CdSnO₃ [P2₁/m, monoclinic] / DFT (PBEsol) / softest optical mode frequency at q = 0 (negative if unstable) 51.25 1/cm
AuSnBi [F4̄3m, cubic] / r2SCAN+SOC (remark: doubtful) / density of electronic states g(E) within roughly 0.2 eV on either side of the Fermi level 0.363 states/eV per atom
Pd₅Sn [R32, rhombohedral] / HSE12s / calculated band gap Eg 0.00 eV
(100)-oriented YbAu₂Si₂ surface [I4/mmm, tetragonal], 8.5 Å thick / hybrid DFT (HSE06) / electron work function 4.37 eV
HfVS₂Se₂ [Cm, monoclinic], Va(S)× (next to 2 Hf and 1 V), 36 atoms per supercell / HSE06+D3(BJ) / total spin magnetic moment of the cell 8.1 Bohr magnetons / maximum spin magnetic moment on a single atom 1.700 Bohr magnetons
Cs₂Bi₂O₅ [P1, triclinic], N(O) (site 5 of 5), dopant: N, 10% / DFT (PBEsol) (remark: doubtful) / total spin magnetic moment of the cell 0.109 Bohr magnetons / maximum spin magnetic moment on a single atom 0.042 Bohr magnetons
InSnSb [P3m1], Ga substituting for Sn, 16.7% Ga / LAK / density of electronic states g(E) within roughly 0.4 eV on either side of the Fermi level 0.353 states/eV per atom
Ba₂Ag₂Sn, film with its surfaces parallel to the (010) planes, around 13 Å in thickness, indices relative to the ordered structure's axes, outermost Ag exchanged for Cu / DFT (r2SCAN) / electron work function 2.74 eV
(010)-oriented KAuCdS₂ surface [P2/c, monoclinic], 21.4 Å thick / DFT (r2SCAN) / ionization energy 5.07 eV
SrMg₄Zn [Pmma, orthorhombic], Vac(Mg)× (next to 8 Mg, 2 Sr and 2 Zn), 24-atom supercell, referenced to the pure elements / DFT (PBEsol) / defect formation enthalpy ΔHf 0.91 eV
MnP-type PdGe [Pnma], (110) surface, 9.1 Å film / DFT (PBEsol) / calculated band gap Eg 0.00 eV
BeTlBr3 [C2/m], (001) surface, 5.4 Å film / HISS+SOC (remark: doubtful: it includes the strain energy of another functional's geometry) / surface formation energy 0.02 J m⁻²
PdBiSe [P3m1, trigonal], Nᵢ×, 27 atoms per supercell / HISS / density of electronic states g(E) within roughly 0.4 eV on either side of the Fermi level 0.322 states/eV per atom
(101̄0)-oriented hexagonal CdSe surface, 7.5 Å thick / HSE06@PBE / calculated direct band gap 2.099 eV; vs lab value: bulk CdSe (P63mc): band gap 1.7 eV (300 K)
Ba₈ZnGa₂ [P1̄, triclinic], Vac(Ga)×, 33 atoms per supercell / DFT (r2SCAN) / average outward displacement of the defect's nearest neighbors 0.085 Å / greatest distance moved by any host atom 0.380 Å
Mg3WN3 [Cmcm] / DFT (PBEsol) (remark: without LO-TO splitting) / highest-frequency Γ mode without LO–TO splitting 797 1/cm
B2 RuAl, Mo(Al), 1 out of 16 / DFT (r2SCAN) / cell parameter a 2.990 Å / average of the 8 shortest interatomic distances from the doping site 2.589 Å / change in average atomic volume 0.746 %
SrCuO2 [Cmcm] / DFT (r2SCAN) / cell parameter a 3.597 Å / b lattice parameter 16.12 Å / lattice parameter c 3.931 Å; vs lab value: a = 3.57, b = 16.32, c = 3.91 Å (300 K, on the paper's own axes)
Zr₂TiNi₄Sb₄ [I4̄2m, tetragonal], Vac(Zr)×, 33 atoms per supercell / r2SCAN+rVV10 / calculated largest energy gap near the Fermi level 0.272 eV / calculated gap between the highest occupied and lowest unoccupied levels 0.000 eV
(112̄0)-oriented CsInVCl₆ surface [P312, trigonal], 9.8 Å thick / PBEsol+SOC (remark: not the ground state; doubtful: it includes the strain energy of another functional's geometry) / surface formation energy 0.24 J m⁻²
(010)-oriented Ag₄CuIn surface [Amm2, orthorhombic], 4.4 Å thick / hybrid DFT (HSE06) / calculated band gap Eg 0.00 eV
HgZn₅Se₆ [R3, rhombohedral] / DFT (r2SCAN) / cell parameter a 7.029 Å / lattice parameter c 20.00 Å
BaNiAuP [P4/nmm, tetragonal] / hybrid DFT (HSE06) / calculated band gap Eg 0.00 eV
Zn₂VFe₃O₈ [R3̄m, rhombohedral], N(O) (next to 3 Fe and 1 Zn), 1 out of 16 / DFT (PBEsol) (remark: doubtful) / density of electronic states g(E) within roughly 0.4 eV on either side of the Fermi level 0.519 states/eV per atom / spin polarization P close to the Fermi level -49.37 % / total spin magnetic moment of the cell 15.38 Bohr magnetons / maximum spin magnetic moment on a single atom 3.396 Bohr magnetons
Ca3Ni2Ga4 [C2/m], (010) surface, 6.4 Å film / hybrid DFT (HSE06) / electron work function 2.94 eV
Zr2Co3Si4 [Cmce], (110) surface, 7.2 Å film / r2SCAN+rVV10 / calculated band gap Eg 0.00 eV
Zr2Co2Sn [Cmmm], (110) surface, 14.9 Å film / DFT (r2SCAN) / density of electronic states g(E) within roughly 0.2 eV on either side of the Fermi level 0.860 states/eV per atom
Gd2O3, (11-20) film, about 7 Å thick / hybrid DFT (HSE06) / maximum spin magnetic moment on a single atom 6.848 Bohr magnetons
Ca2Ni2GaC [Immm], neutral Ga-on-Ca antisite, 24-atom cell / DFT (r2SCAN) / density of electronic states g(E) within roughly 0.4 eV on either side of the Fermi level 0.397 states/eV per atom
Pt₂Ni₃Cu₅ [P6̄m2, hexagonal], Au(Pt), dopant: Au, 25% / HISS (remark: doubtful: the cells may be in different spin or electronic states, so their differences needn't come from the stated change) / density of electronic states g(E) within roughly 0.4 eV on either side of the Fermi level 0.209 states/eV per atom / total spin magnetic moment of the cell 6.373 Bohr magnetons
(110)-oriented La₂Ti₂O₇ surface [C2/m, monoclinic], 17.3 Å thick / DFT (PBEsol) / surface formation energy 0.80 J m⁻²
KSbP2O8 [R-3], As substituting for O (4-fold site), 1 in 32 / hybrid DFT (HSE06) / calculated largest energy gap near the Fermi level 2.035 eV / calculated gap between the highest occupied and lowest unoccupied levels 1.079 eV / total spin magnetic moment of the cell 1 Bohr magnetons / maximum spin magnetic moment on a single atom 0.390 Bohr magnetons